First-principles data

[r2SCAN meta-GGA] Cs2Li2TiO4 (P-1): mean phonon frequency ⟨ω⟩ for Cs atoms = 69 cm-1, mean phonon frequency ⟨ω⟩ for Li atoms = 415 cm-1, mean phonon frequency ⟨ω⟩ for Ti atoms = 376 cm-1, mean phonon frequency ⟨ω⟩ for O atoms = 370 cm-1
[r2SCAN meta-GGA] HfLa2N2S2 (I4/mmm, tetragonal) (remark: has imaginary modes): largest imaginary phonon frequency = -164 cm-1, maximum phonon frequency = 843 cm-1, frequency of the uppermost LO branch as q → 0 = 663 cm-1
[r2SCAN+rVV10] LaY2In3Te6 (C2/m), at 300 K: lattice thermal conductivity κL = 1.0 W/m-K, κL (isotopically pure) = 1.0 W/m-K, phonon thermal conductivity for a grain size of 100 nm = 0.81 W/m-K, lattice thermal diffusivity (D_lat) = 0.84 mm²/s, volumetric heat capacity at constant volume = 1.19 MJ/(m³ K), anharmonic linewidth/frequency (heat-capacity-weighted, %) = 3.6
[r2SCAN+U] FOV (Pmn21, orthorhombic): cell volume per atom = 11.0 A^3/atom
[r2SCAN meta-GGA] CaMoO4 (I41/amd): maximum phonon frequency = 955 cm-1, frequency of the uppermost LO branch as q → 0 = 949 cm-1, phonon band centre = 366 cm-1, Debye temperature from the mean phonon frequency = 702 K, largest gap in the vibrational density of states (VDOS) = 406 cm-1, ZPVE = 68.0 meV atom⁻¹; vs experiment: CaMoO4 (I41/a): Debye temperature 432.8 K (298 K, from elastic constants, Hill average from single-crystal elastic constants, ultrasonic pulse)
[r2SCAN+rVV10] BiNSr2Zn (P21/m, monoclinic): formation energy = -0.85 eV/atom
[r2SCAN meta-GGA] wurtzite-stannite CdGeLi2S4, evaluated at temperature T = 300 K: third- to second-order force ratio F3/F2 in percent at classical thermal displacements = 21, Γ_4ph as a percentage of Γ_total for heat-carrying phonons = 10, percent of lattice heat conduction due to interband phonon tunneling = 2
[r2SCAN+U] wolframite-type MnMoO4, evaluated at temperature T = 600 K: median group velocity of heat-carrying phonons along the direction of lowest thermal conductivity = 1.8 km s⁻¹, median relaxation time of heat-carrying phonons along the lowest-κ direction = 1.9 ps
[HSE06 + SOC] Mg3CdO4 (Pmn21), electrons: S at carrier concentration 1e+18 cm⁻³ and T = 900 K = -502 μV K⁻¹, S at carrier concentration 1e+19 cm⁻³ and T = 900 K = -306 μV K⁻¹, S at carrier concentration 1e+20 cm⁻³ and T = 900 K = -131 μV K⁻¹
[r2SCAN meta-GGA] ordered Cd0.25Zn0.75S (P-43m, cubic): dω/dP of the highest-frequency phonon = 5.3 cm-1/GPa, mode Grüneisen parameter γ(ω_max) = 1.19, min. Grüneisen γ (modes ≥ 50 cm-1) = -1.1, bulk modulus (K) = 73 GPa
[HSE06 hybrid DFT] 2H-MoTe2 (P63/mmc): high-frequency dielectric constant = 14.9, refractive index = 3.86, birefringence Δn = 1.382, electronic zero-frequency reflectivity R(0) = 0.346, electronic polarisability = 15.1 Å³ per formula unit; vs experiment: electronic permittivity 8.4 (2H, along c, 77 K, derived from reflectance at 1.6 um, liquid-nitrogen temperature), refractive index 3.3 (2H, at 1550 nm, along c, spectroscopic ellipsometry), size of the birefringence 1.54 (roughly, negative, for light of 1,550 nm, by spectroscopic ellipsometry, on exfoliated multilayer flakes)
[r2SCAN meta-GGA] CaPd5Si2 (Immm, orthorhombic): critical temperature for superconductivity with Coulomb parameter μ* = 0.10 = 0.16 K, critical temperature for superconductivity with Coulomb parameter μ* = 0.16 = 0.00 K